Calculated properties

Formula  Symmetry  System  Method  Atomic volume [Å³/atom]  experiment
CdO  Fm-3m  -  SevenNet-0 (machine-learned potential)  13.7  volume = 12.95 Å³/atom (diffraction)
PbTiN2  P4/nmm  -  r2SCAN meta-GGA  14.4  -
ordered Sn0.75Ge0.25O2  Cmmm  -  rigid-ion Morse (force field)  11.3  -
PtCu3Al4  P4/mmm  +3% biaxial strain in the (001) plane  EAM (force field)  15.2  -
ScHf3  P6_3/mmc  -1.6% uniaxial strain along [0001]  DFT (PBE)  22.5  -
HfMo3N4  P-3m1  -3% biaxial strain in the (0001) plane  SevenNet-0 (machine-learned potential)  10.1  -
Na3TaNb2O9  Amm2  -  DFT-LDA  12.1  -
SiGe7  Amm2  -  GFN1-xTB (tight binding)  24.0  -